monoclinic VAu in P2/m, #10 by r²SCAN → crystallographic density D_x 13.60 g/cc, mean nearest-neighbour (NN) spacing 2.687 Å, unit-cell edge length a 4.981 Å, lattice parameter b 2.722 Å, c-axis length 6.879 Å, conventional unit cell angle β 103.2 deg
orthorhombic CaNiAg in Imma, #74 by GGA-PBEsol → density of states within about 0.2 eV of the Fermi energy 0.453 states/eV per atom, Voigt–Reuss–Hill shear modulus 35.30 GPa, Hill Young's modulus E_H 92.92 GPa, intraband plasma frequency ω_p (isotropic average) 3.650 eV, directionally averaged resistivity–mean free path product 18.45 10⁻¹⁶ Ω m², Poisson's ratio (Voigt–Reuss–Hill average) 0.316
monoclinic V4Pt in C2/m, #12 by AM05 (remark: doubtful: it includes the strain energy of another functional's geometry) → formation energy per atom -0.3 eV atom⁻¹
triclinic CdGaAlSeS2Te in P1, #1 by r2SCAN+SOC (remark: doubtful) → directional harmonic mean hole mass ⟨1/m_h*⟩⁻¹ 0.451 m_e
tetragonal MgCdSn2Sb4 in I-4, #82 by SevenNet-l3i5 (machine-learned potential) → stiffness matrix element C44 10.29 GPa, Poisson's ratio (Voigt–Reuss–Hill average) 0.391, longitudinal acoustic velocity (polycrystalline average) 3.171 km/s, transverse sound velocity v_t of the polycrystalline aggregate 1.341 km/s, Debye temperature derived from elastic moduli 136.6 K
orthorhombic LaYC4 in Cmmm, #65 by HSEsol → cell volume per atom 15 Å3/atom
Cu3Au-type Pt3Cd, -0.8% biaxial strain in the (001) plane by WC → density of states within about 0.2 eV of the Fermi energy 0.917 states/eV per atom, mean Fermi velocity ⟨v_F⟩ 4.318 10⁵ m/s
rutile GeO2 in P42/mnm, +0.8% uniaxial strain along [001] by PBEsol+D3(BJ) → theoretical lowest direct bandgap 1.487 eV; vs measured: unstrained GeO2 (rutile, P42/mnm): band gap = 4.68 eV (10 K, optical absorption)
triclinic SiCO4 in P1, #1 by N12 (remark: doubtful: it includes the strain energy of another functional's geometry) → enthalpy of mixing ΔH_mix from the P1 end members SiO2 and CO2 32.98 meV per atom
FrCsAt2 in P4/mmm, -0.8% biaxial strain in the (001) plane by r2SCAN+rVV10+SOC → cell volume per atom 51 Å3/atom
tetragonal Cs2MoOF5 in I4mm, #107 by PET-OMat-S (machine-learned potential) → cell volume per atom 23 Å3/atom
orthorhombic ScAuCu in Cmcm, #63 by PET-OMat-S (machine-learned potential) → formation energy per atom -0.5 eV atom⁻¹